TaTe2, atomically thin sheet
functional: DFT (PBEsol)
average DOS within approximately ±0.2 eV of the Fermi level: 1.003 states/eV per atom
average in-plane Young's modulus of the sheet: 67.44 N/m

inverse spinel Mg2SnO4 [Imma, #74], +3% shear, axes [010] and [001]
functional: HSE06@PBE
calculated electronic band gap: 4.15 eV

WTeMo2O12 [I4mm, #107], +3% biaxial strain parallel to (001), zero out-of-plane strain
functional: DFT (PBE)
calculated electronic band gap: 0.42 eV

monoclinic InSe [C2/m, #12]
functional: r2SCAN+D3(BJ)-ATM
remark: doubtful: it relaxed to a cell whose proportions differ from the given one's by over 8%
Voigt–Reuss–Hill shear modulus: 16.82 GPa
aggregate Young's modulus Y (VRH): 41.92 GPa
total energy with respect to the R3m structure: 21.06 meV/atom
νH: 0.246

ZrNbSi4 [F222, #22]
functional: PET-OMat-S (machine-learned potential)
average volume per atom: 15.7 Å3/atom

scheelite-type KO4I
functional: DFT (PBEsol)
average volume per atom: 17.1 Å3/atom
expt.: volume = 17.49 Å³/atom (diffraction)

GeTiO4 [P21/c, #14]
functional: MACE-MPA-0 (machine-learned potential)
average volume per atom: 10.2 Å3/atom

NbReS2Se2 [P3m1, #156]
functional: DFT (LDA)
average DOS within approximately ±0.2 eV of the Fermi level: 0.716 states/eV per atom

PdPtAu2 [P-6m2, #187]
functional: LDA (VWN)
average DOS within approximately ±0.2 eV of the Fermi level: 0.551 states/eV per atom
mean Fermi velocity ⟨vF⟩: 6.270 10⁵ m/s

ZrAgZnC2 [I-4m2, #119]
functional: DFT (PBEsol)
average volume per atom: 18.6 Å3/atom

Fe2CoPd2Ni3 [C2/m, #12], -0.8% isotropic strain within the (010) plane
functional: DFT (PBEsol)
average volume per atom: 11.7 Å3/atom

LaScO3 [P63/mmc, #194], uniaxial strain ε = +3% along [0001]
functional: r2SCAN+rVV10
calculated lowest direct bandgap: 3.713 eV
expt.: unstrained LaScO3 (Pnma): band gap = 6.0 eV (onset of optical conductivity)